formula; space group; system; theory; atomic volume [Å3/atom]; lab value
Ho2Ni2Sn; P4/mbm; -; GGA-PBE; 20; -
ZrAgZnC2; I-4m2; at 6 GPa; r2SCAN meta-GGA; 18; -
Si3GeSn2; Imm2; +3% uniaxial strain along [010]; GGA-PBE; 26; -
FeNiB2; Pmc21; -0.75% uniaxial strain along [100]; GGA-PBE; 8; -
TaSe2; R-3m; -; DFT-LDA; 21; TaSe2 (P63/mmc): volume = 21.67 Å³/atom (diffraction)
InGaAlAs3; Cm; ε_[001] = -1%, uniaxial; GFN1-xTB (tight binding); 23; -
NiHgF3; Pm-3m; -; r2SCAN meta-GGA; 13; -
Pt4Ga7Al; Amm2; -; WC; 18; -